[r²SCAN] CrTiSiC3 (space group P3m1) (remark: without LO-TO splitting): top zone-centre optical mode = 763 cm⁻¹
[MACE-MPA-0 (machine-learned potential)] AgBi3S6 (space group P-1) (remark: without LO-TO splitting): top zone-centre optical mode = 292 cm⁻¹
[r²SCAN] rhombohedral BaTiO3 (space group R3m), uniaxial strain ∥ [1-100]: -0.8% (remark: without LO-TO splitting): top zone-centre optical mode = 527 cm⁻¹ [measured: unstrained BaTiO3 (R3m): highest zone-centre phonon 522 cm⁻¹ (single crystal, Raman scattering)]
[r²SCAN] MgCu2SiS4 (space group Pmn21), +1.5% biaxial strain in the (001) plane, other dimensions held (remark: without LO-TO splitting): top zone-centre optical mode = 500 cm⁻¹
[r²SCAN] CrB4 (space group Immm), uniaxial strain ∥ [100]: +1.6% (remark: without LO-TO splitting): top zone-centre optical mode = 952 cm⁻¹
[MACE-MPA-0 (machine-learned potential)] PbLaLiSeTe2 (space group Cmcm) (remark: without LO-TO splitting): top zone-centre optical mode = 325 cm⁻¹
[r²SCAN] anatase TiO2 (space group I41/amd) (remark: without LO-TO splitting): top zone-centre optical mode = 631 cm⁻¹ [measured: highest zone-centre phonon 639 cm⁻¹ (anatase, powder, Raman)]
[PBEsol] Zn2SeTe (space group P-4m2) (remark: without LO-TO splitting): top zone-centre optical mode = 195 cm⁻¹
[r²SCAN] NaGaO2 (space group R-3m), (0001) biaxial strain, ε = +3% (remark: without LO-TO splitting): top zone-centre optical mode = 549 cm⁻¹
[HSE06] TiNb3B4 (space group Cm) (remark: without LO-TO splitting): top zone-centre optical mode = 669 cm⁻¹
[MACE-MPA-0 (machine-learned potential)] B33 NiTi, (001) biaxial strain, ε = -1% (remark: without LO-TO splitting): top zone-centre optical mode = 218 cm⁻¹
[r²SCAN] MoWSi2C4 (space group P3m1) (remark: without LO-TO splitting): top zone-centre optical mode = 819 cm⁻¹